formula	space group	case	theory	remark	result	experiment
AsSbSTe2	R3m	sheet, 3 layers	DFT-LDA	doubtful	E<sub>vac</sub> − E<sub>CBM</sub> 4.43 eV	-
monoclinic ordered MgSe<sub>0.75</sub>Te<sub>0.25</sub>	Cm, no. 8	(010) surface, slab thickness = 4.3 Å	DFT (PBEsol)	-	surface formation energy 0.39 J m-2	-
Cd2SbPS6	Cm	-	PET-MAD-S 1.6+D3(BJ) (machine-learned potential)	-	lowest zone-center optical phonon frequency (negative if imaginary) 39.10 1/cm	-
monoclinic IrTiBr<sub>6</sub>	C2/c, no. 15	-	HSE06 hybrid DFT	-	calculated band-gap energy 2.07 eV	-
trigonal MoSiC<sub>2</sub>	P3m1, no. 156	(11-20) surface, slab thickness = 9.4 Å	r2SCAN meta-GGA	-	surface formation energy 2.03 J m-2	-
orthorhombic Cu<sub>4</sub>CoIrMoW	Amm2, no. 38	-	DFT (PBEsol)	-	atomic volume 12.7 Å³/atom	-
orthorhombic In<sub>3</sub>P<sub>2</sub>As	Pmm2, no. 25	-	r2SCAN meta-GGA	-	cell length a 4.225 Å; unit cell dimension b 12.68 Å; unit-cell edge length c 5.966 Å	-
w-BN	P6<sub>3</sub>mc, no. 186	(10-10) surface, slab thickness = 8.8 Å	GLLB-SC	-	calculated band-gap energy 6.23 eV	bulk BN (hexagonal, P63/mmc): band gap 6.0 eV (direct)
tetragonal Ga<sub>8</sub>As<sub>7</sub>S	P-4m2, no. 115	long dopant–dopant distance	SevenNet-0+D3(BJ) (machine-learned potential)	-	energy change ΔE on forming the pair from isolated defects 0.104 eV	-
tetragonal TaGaSr<sub>2</sub>O<sub>6</sub>	I4/m, no. 87	neutral O vacancy (4-fold site), 30-atom supercell, elemental reference states	WC	doubtful: it includes the strain energy of another functional's geometry	defect formation energy 5.43 eV	-
orthorhombic ordered Si<sub>0.5</sub>Ge<sub>0.5</sub>	Iba2, no. 45	-	r2SCAN meta-GGA	-	mean Ge–neighbor distance (4 nearest neighbors) 2.441 Å	-
orthorhombic Ni<sub>2</sub>PtFe<sub>3</sub>	Cmmm, no. 65	(100) surface, slab thickness = 3.7 Å	EAM (force field)	-	surface formation energy 2.17 J m-2	-
PdSr<sub>2</sub>O<sub>3</sub>	-	(001)-cut slab, roughly 13 Å in thickness, outermost Sr sites occupied by Ca	rev-vdW-DF2	-	calculated band-gap energy 0.49 eV	-
monoclinic AlHg<sub>2</sub>Pd	Pm, no. 6	-	DFT (PBEsol)	-	crystallographic density D<sub>x</sub> 11.77 g/cm^3; ⟨d<sub>NN</sub>⟩ 2.644 Å; cell length a 6.550 Å; unit cell dimension b 3.423 Å; unit-cell edge length c 6.748 Å; lattice parameter β (conventional cell) 94.25 deg	-
TiTe<sub>2</sub>	-	Sb on the Ti site in a sheet, x_Sb = 25%	DFT-LDA	doubtful	work function 5.11 eV	-
Pt	-	-	r2SCAN meta-GGA	-	atomic volume 15.3 Å³/atom	volume 15.08 Å³/atom (diffraction)